compound & space group & system & experiment & theory & result \\
\hline
Ti2N2O & Cmc21 & - & - & SevenNet-0 (machine-learned potential) & average volume per atom 16.5 A^3/atom \\
TaNbCN & Cm & Cm order with 62% unlike pairs & - & PET-OMat-S (machine-learned potential) & total energy with respect to the Cm configuration with 75% unlike-atom pairs -0.383 meV atom⁻¹ \\
wurtzite ZnTe & P63mc & - & ZnTe (P63mc): band gap = 2.3 eV (nanostructure, micro-photoluminescence of single nanowires at room temperature) & hybrid DFT (HSE06) & calculated E_gap 2.11 eV \\
orthorhombic NaTaO3 & Pnma & +2% uniaxial strain along [001], other dimensions held & unstrained NaTaO3 (perovskite, Pnma): band gap = 4.0 eV (powder, diffuse reflectance) & HSE06@PBE & calculated E_gap 4.28 eV \\